GGA-PBEsol run on PbMoF6 (No. 166), at the lattice parameters of BaMoF6 finished: net moment = 0.25 μB per atom
PBEsol+SOC run on VFePtPd (No. 119) (remark: doubtful) finished: net moment = 0.36 μB per atom
GGA-PBEsol run on CrRh4 (No. 87), -1% strain applied along the [100] axis finished: net moment = 0.26 μB per atom
BLYP run on FeIr4 (No. 166) finished: net moment = 0.52 μB per atom
AM05 run on VCrPt4 (No. 47), +3% strain applied along the [010] axis finished: net moment = 0.22 μB per atom
GGA-PBEsol run on BaFeSeO6 (No. 149) finished: net moment = 0.22 μB per atom
rVV10 run on MoPtS2Te2 (P3m1) finished: net moment = 0.38 μB per atom
GGA-PBEsol run on Mo3Mn3Ir3Si2Ge (No. 44) finished: net moment = 0.54 μB per atom
PBEsol+U run on GdFe2 (No. 216) finished: net moment = 1.00 μB per atom [expt.: GdFe2 (C15 Laves phase, Fd-3m): saturation moment per atom 1.18 μB]
GGA-PBEsol run on Sr2K2NiO2Te2 (I4/mmm) (remark: not the ground state) finished: net moment = 0.15 μB per atom
r²SCAN run on PtNi2Ga (P4/mmm) finished: net moment = 0.25 μB per atom
r²SCAN run on Zr2FePd (No. 123) finished: net moment = 0.23 μB per atom
r²SCAN run on CoNiAl2 (No. 8), at the lattice parameters of PtNiAl2 finished: net moment = 0.32 μB per atom
rVV10 run on NiWF6 (No. 148) finished: net moment = 0.00 μB per atom
PBEsol+SOC run on CaFeF6 (R-3) finished: net moment = 0.25 μB per atom
AK13 run on BaSrFeTaO6 (No. 216) (remark: not the ground state) finished: net moment = 0.50 μB per atom
WC run on Na2FeBr4 (Cmmm) finished: net moment = 0.57 μB per atom
PBEsol+SOC run on MoIr2CuAl4 (No. 99) finished: net moment = 0.06 μB per atom
r2SCAN+rVV10 run on CaMgVI6 (No. 149) finished: net moment = 0.33 μB per atom
HSE06+D3(BJ) run on RuNO2F6 (No. 65), under 3 GPa pressure finished: net moment = 0.30 μB per atom
HISS run on 1T-VSe2, [1-100]–[11-20] shear strain: +1.5% (remark: doubtful: the cells may be in different spin or electronic states, so their differences needn't come from the stated change) finished: net moment = 0.36 μB per atom
GGA-PBEsol run on SrVF6 (No. 166), biaxial ε∥ = -1%, (11-20) plane finished: net moment = 0.12 μB per atom
M06-SX run on K2FeGeTe4 (No. 121), uniaxial strain ∥ [001]: +1%, transverse dimensions constant (remark: doubtful: the cell isn't fully relaxed) finished: net moment = 0.50 μB per atom
PBEsol+SOC run on Ti4WCu3 (No. 123) finished: net moment = 0.23 μB per atom
mTASK run on BaCoCu2O4 (No. 123), at the lattice parameters of SrCoCu2O4 finished: net moment = 0.29 μB per atom
HSE run on FeInF6 (R-3) (remark: not the ground state) finished: net moment = 0.62 μB per atom
r²SCAN run on Heusler MnCo2Sn, biaxial ε∥ = +1.5%, (001) plane finished: net moment = 1.31 μB per atom [expt.: unstrained MnCo2Sn (Fm-3m): saturation moment per atom 1.27 μB (saturation magnetisation)]
mBEEF run on NbFePtPd (No. 119) finished: net moment = 0.48 μB per atom
r²SCAN run on Hf2ZrTa3Fe6 (Cmmm) finished: net moment = 0.30 μB per atom
GGA-PBEsol run on EuMn2Sb2 (No. 164) (remark: not the ground state) finished: net moment = 2.56 μB per atom
HISS run on CoGa2Se4 (No. 121) finished: net moment = 0.00 μB per atom
WC run on Fe2P2O7 (No. 12) finished: net moment = 0.73 μB per atom